DFT results

DFT-LDA gives Tl-2212 (Tl2Ba2CaCu2O8) [I4/mmm, No. 139] a magnetic moment of 0.00 μB/atom.

Measurements on VB2 (P6/mmm) find a formation enthalpy of -203.67 kJ/mol (298 K). LAK predicts that hexagonal vanadium diboride has a formation energy of -0.74 eV/atom.

r²SCAN predicts that InYBa2Se5 [Cmc2_1, No. 36] has a cohesive energy of 4.51 eV per atom.

Measurements on Pd3Fe (Pm-3m) find an ordered moment of 2.73 μB (AuCu3 type, for Fe, literature value, atomic order possibly incomplete) and an ordered moment of 0.42 μB (ordered, for Pd). rev-vdW-DF2 predicts that L12 Pd3Fe [Pm-3m, No. 221] has a spin moment of Fe of 3.30 μB and a spin moment of Pd of 0.35 μB.

As measured, Al2O3 (R-3c) has a volume of 8.50 Å³/atom (diffraction). HSE predicts that alpha-alumina [R-3c, No. 167] has a volume of 8.5 Å³/atom.

In experiments on GaP (F-43m), the volume is 20.24 Å³/atom (diffraction). vdW-DF-cx predicts that zinc-blende GaP [F-43m] has a volume of 20.3 Å³/atom.

In experiments on VN (Fm-3m), the volume is 8.77 Å³/atom (diffraction). optB86b-vdW gives delta-vanadium nitride a volume of 8.6 Å³/atom.

GGA-PBE predicts that inverse spinel copper ferrite [Imma, No. 74] has a spin moment of Cu of 0.47 μB and a spin moment of Fe of 3.48 μB.

Measurements on MgTi2O5 (Cmcm) find a Young's modulus of 250 GPa (298 K). GGA-PBE gives karrooite (MgTi2O5) [Cmcm] an isotropic shear modulus of 71.4 GPa, an isotropic Young's modulus of 187 GPa, an isotropic Poisson's ratio of 0.306, an elastic constant C11 of 298 GPa, an elastic constant C12 of 144 GPa and an elastic constant C13 of 103 GPa.

Measurements on KO2 (I4/mmm) find a = 5.704 Å (low-temperature, CaC2 type, larger face-centred tetragonal cell). RPBE predicts that tetragonal potassium superoxide has a lattice constant a of 4.111 Å and a lattice constant c of 7.040 Å.

PBEsol, harmonic, on the crystal relaxed again in that predicts that Mg3Al2Si3O12 [Ia-3d] (remark: without LO-TO splitting) has a highest zone-center phonon of 1038 cm-1.

When ZnSeO3 (Pbca) is measured, the volume is 13.40 Å³/atom (diffraction). GGA-PBEsol predicts that zinc selenite (ZnSeO3) [Pbca, No. 61] has a volume of 13.4 Å³/atom.

Measurements on Mg2Si (Fm-3m) find an electronic permittivity of 13.3. r²SCAN predicts that antifluorite magnesium silicide (cell and ions relaxed in r2SCAN+rVV10) has an electronic permittivity of 12.7.

In experiments on SbSeI (Pnma), the volume is 31.15 Å³/atom (diffraction). GGA-PBEsol gives antimony selenoiodide (SbSeI) [Pnma, No. 62] a volume of 30.9 Å³/atom.

r²SCAN+rVV10, corrected for spin-orbit coupling gives Hf2InC MAX phase [P63/mmc] a formation energy of -0.84 eV/atom.

r²SCAN0 predicts that tungsten tetrachloride (WCl4) [C2/m, No. 12] has a magnetic moment of 0.00 μB/atom.